First-principles data

Within PBEsol, S substituting for Se (site 5 of 5) in CdZn4Se5 (Cm) (1 in 15) is found to have a calculated maximum gap around the Fermi energy of 0.978 eV and a calculated HOMO-LUMO gap of 0.978 eV. When Cd0.2Zn0.8Se (alloy, zincblende, F-43m) is measured, the band gap is 2.37 eV (film, 300 K, spectroscopic ellipsometry).
Mg substituting for Na in Na2Zn2S3 (P21/c) (1 in 8) was studied in PBE, where its calculated maximum gap around the Fermi energy equals 1.972 eV and its calculated HOMO-LUMO gap equals 0.000 eV. In experiments on undoped Na2Zn2S3 (C2/c), the band gap is 3.6 eV (powder, diffuse reflectance).